MgZn2-type EuMg$_{2}$
functional: r2SCAN
volume per atom: 29.2 A^3/atom
expt.: volume 30.40 Å³/atom (diffraction)

BaPd$_{2}$Si(001) in Pnma, no. 62
functional: r2SCAN
vacuum work function: 3.17 eV

α-LiFeO2-type lithium indate
functional: r2SCAN+rVV10
formation energy per atom: -2.00 eV/atom

KBaAs(110) in F$\bar{4}$3m, no. 216
functional: r2SCAN+rVV10
specific surface energy: 0.48 J/m²

MgRh2Sn3 in R3m
functional: r2SCAN
formation energy per atom: -0.46 eV/atom

LaPd$_{2}$In in Fm$\bar{3}$m, no. 225
functional: PBE
volumetric mass density: 8.90 g/cm³
energy relative to competing phases: 82 meV atom⁻¹
cohesive energy: 4.20 eV/atom
D(E$_{F}$): 0.59 per eV per atom

ZrTc$_{2}$Sb in Fm$\bar{3}$m, no. 225
functional: r2SCAN
formation energy per atom: -0.34 eV/atom

Pb5O4I2 in C2/m
functional: r2SCAN+rVV10
volume per atom: 24.8 A^3/atom

CrB-type LaGa in Cmcm
functional: r2SCAN+rVV10
formation energy per atom: -0.69 eV/atom

kawazulite (Bi$_{2}$Te$_{2}$Se), (0001) surface plane
functional: HSE06, with the vacuum from r2SCAN+rVV10
ionization energy (HSE06): 5.39 eV
electron affinity χ calculated with HSE06: 4.62 eV

half-Heusler MgPtSb in F-43m, (111) surface
functional: RPBE
adsorption energy of atomic hydrogen at the GGA-RPBE level: -0.32 eV
CO adsorption energy (RPBE): -0.99 eV
RPBE adsorption energy difference ΔE_H − ΔE_CO: 0.67 eV

Si: the Si(001) surface with 1 Cl and 2 F added, and 1 Si removed, structure 9d264c
functional: our DFT code (PBEsol)
energy referenced to the starting point: -0.54 eV

GaN: GaN with 1 C, 1 Mg and 1 H added, and 1 Ga and 2 N removed, structure 165dd4
functional: our DFT code (PBEsol)
energy referenced to the starting point: -0.33 eV

Ge, doped with 10^19.91 cm⁻³ Ga, grown at 720 °C with 10^−1 bar of hydrogen, annealed at 300 °C
functional: VASP (PBEsol with hybrid band edges)
remark: in holes, at the solubility limit
log₁₀(doping limit/cm⁻³): 20.51

Na$_{2}$HfPtSb$_{2}$ in P$\bar{4}$m2, no. 115
functional: r2SCAN+rVV10
total magnetic moment per atom: 0.00 μB/atom

TlSnF7 in P21
functional: r2SCAN+rVV10
volume per atom: 13.8 A^3/atom

TaOAt$_{2}$(100) in C2/m, no. 12
functional: HSE06, with the vacuum from r2SCAN+rVV10
ionization energy (HSE06): 4.76 eV
hybrid-functional (HSE06) electron affinity at the most stable facet: 3.37 eV

Cu/Rh(100) grown at 300 K with a flux of 0.01 ML s⁻¹
functional: PBE
E$_{diff}$ (terrace): 0.592 eV
step-down diffusion barrier: 0.484 eV

Hf$_{2}$Ti$_{5}$Al$_{13}$ in Pmmm, no. 47
functional: r2SCAN
formation energy per atom: -0.46 eV/atom

Dy5Pd2Pb in I4/mcm, interstitial H
functional: r2SCAN
remark: 4f moments left out
E$_{bind}$ (single H interstitial): 1.23 eV
volume occupied by a single inserted H atom: 0.6 Å^3
change in total cell magnetisation on addition of one hydrogen atom: 0.00 μB

Lu$_{3}$Si$_{5}$-contacted silicon at a doping level of 3×10²⁰/cm³
functional: PBE
work of separation (WoS): 2.56 J/m²

MgCuAs(210) in Pnma, no. 62
functional: PET-MAD, on a structure that it relaxed and DFT didn't
chlorine adatom adsorption energy E$_{ad}$ predicted by an ML potential on its own relaxed structure: -1.55 eV

Rh$_{3}$Te$_{4}$ in C2/m, no. 12
functional: r2SCAN
volumetric mass density: 8.75 g/cm³
energy relative to competing phases: -11 meV atom⁻¹
cohesive energy: 4.06 eV/atom
D(E$_{F}$): 0.41 per eV per atom

Pt/Ir/Au(111) at +1% strain, 70 °C, 100 Pa
functional: RPBE
remark: counted from water less hydrogen
ΔE_O: 1.13 eV